Calculated properties

At the PBE level, the (11-20) rhombohedral AlBAs2 surface [R3m] (16.4 Å thick film) shows an ionization potential of 4.57 eV.

At the PBE+D3(BJ) level, a two-dimensional crystal of orthorhombic CuSiO3 [Pmma] (2 ML) (remark: not the ground state) shows an ionization potential of 5.99 eV.

At the PBEsol level, the (11-20) surface of InAlN2 [P3m1] (8.3 Å film) shows an ionization potential of 5.36 eV.

At the WC level, the (10-10) wurtzite CdTe surface [P6_3mc] (11.9 Å thick film) shows an ionization potential of 5.30 eV. In the lab, CdTe (F-43m) shows an ionisation energy of 5.8 eV.

According to rev-vdW-DF2, a two-dimensional crystal of hexagonal BP [P-6m2] (3 ML) has an ionization potential of 5.25 eV.

At the PBE level, the (010) monoclinic ordered BiSbSe1.5Te1.5 surface [Cm] (4.2 Å thick film) shows an ionization potential of 4.97 eV.

According to LDA, a (001) slab of low cristobalite (SiO2) (5.3 Å thick film) has an ionization potential of 8.13 eV. As measured, SiO2 (amorphous) has an ionisation energy of 9.4 eV.

At the HSE06 level, the (11-20) surface of CuPt-ordered GaAlAs2 [R3m] (6.0 Å film) shows an ionization potential of 5.58 eV.

At the PBEsol level, the (110) zincblende GaAs surface [F-43m] (6.0 Å thick film) shows an ionization potential of 5.03 eV. Experimentally, the (110) surface of GaAs (F-43m) has an ionisation energy of 5.47 eV (single crystal, (110) face, cleaved surface, photoelectric yield spectra).

According to PBE, the (110) surface of cubic BAs [F-43m] (8.5 Å film) has an ionization potential of 5.17 eV.

According to r²SCAN+rVV10, a sheet of WMoS3Te [Pm] (1 layer) (remark: doubtful) has an ionization potential of 6.10 eV.

At the PBE level, the (001) surface of Li2TiF6 [P42/mnm] (9.1 Å film) shows an ionization potential of 8.42 eV.

According to revPBE+D3(BJ), a film with its surfaces parallel to the (11-20) planes of ordered Cs0.5Rb0.5I (film thickness ~11 Å, {110}-oriented with respect to the parent cubic axes, Tl in place of the outermost Rb) has an ionization potential of 5.24 eV.

At the PBEsol level, the (100) tetragonal ordered In0.8Ga0.2P0.2As0.8 surface [I-4m2] (6.3 Å thick film) shows an ionization potential of 4.92 eV.

At the LDA level, a sheet of Mo2S3Te [Cm] (2 layers) shows an ionization potential of 5.35 eV.

At the PW91 level, a sheet of MoSSe (remark: doubtful) shows an ionization potential of 5.26 eV.

At the PBE level, the (100) cristobalite-type GeO2 surface [P4_12_12] (10.0 Å thick film) shows an ionization potential of 8.14 eV.

At the rSCAN level, a two-dimensional crystal of trigonal HfSSe [P3m1] (3 ML) (remark: doubtful) shows an ionization potential of 6.01 eV.

At the PBE0@PBE level, the (010) monoclinic In3Al2GaP3As3 surface [Cm] (12.3 Å thick film) shows an ionization potential of 5.95 eV.

According to BLYP, a film with its surfaces parallel to the (10-10) planes of cadmium selenide CdSe (~11 Å thick) has an ionization potential of 5.41 eV.

According to LDA, the (11-20) surface of GaBP2 [P3m1] (3.5 Å film) has an ionization potential of 5.66 eV.

At the SCAN level, the (11-20) surface of wurtzite BeO [P63mc] (8.1 Å film) shows an ionization potential of 7.72 eV.

According to PBE, the (11-20) rhombohedral ordered Cd0.5Zn0.5O surface [R3m] (10.1 Å thick film) has an ionization potential of 5.68 eV.

According to PBEsol, a two-dimensional crystal of platinum selenide PtSe2 has an ionization potential of 5.72 eV.

At the r²SCAN+D3(BJ) level, a two-dimensional crystal of hexagonal gallium sulfide GaS [P6_3mc] (1-layer-thick film) shows an ionization potential of 6.57 eV. In experiments on GaS (P63/mmc), the ionisation energy is 6.5 eV.

According to r²SCAN, the (110) zincblende CdS surface (10.3 Å thick film) has an ionization potential of 6.21 eV. Measurements on CdS (phase not stated) find an ionisation energy of 6.7 eV (single crystal, (110) face, 1x1 surface).

At the HSE06@PBE level, the (11-20) PbSb2O6-type CaSb2O6 surface (7.9 Å thick film) shows an ionization potential of 8.52 eV.

At the revPBE level, the (100) monoclinic MgGeO3 surface [C2/m] (12.4 Å thick film) shows an ionization potential of 7.64 eV.

According to PBEsol, the (11-20) trigonal ordered Ge2.5Si0.5C surface [P3m1] (9.0 Å thick film) has an ionization potential of 4.61 eV.

According to revTPSS, the (11-20) rhombohedral ordered GaP0.6As0.4 surface [R3m] (7.8 Å thick film) has an ionization potential of 5.19 eV.

According to rVV10, the (110) cubic GaSb surface (17.3 Å thick film) has an ionization potential of 4.54 eV. In experiments on the (110) surface of GaSb (F-43m), the ionisation energy is 4.91 eV ((110) face).

At the LDA level, a two-dimensional crystal of trigonal platinum sulfide PtS2 [P-3m1] (3 ML) shows an ionization potential of 5.34 eV.